Simulation summary

compound & space group & theory & average volume per atom [Å³/atom] & experiment \\
\hline
Hg2SeTe & P3m1 & MACE-MPA-0 (machine-learned potential) & 34.1 & - \\
WC-type TaC & - & BLYP & 12.0 & TaC (Fm-3m): volume 11.04 Å³/atom (diffraction) \\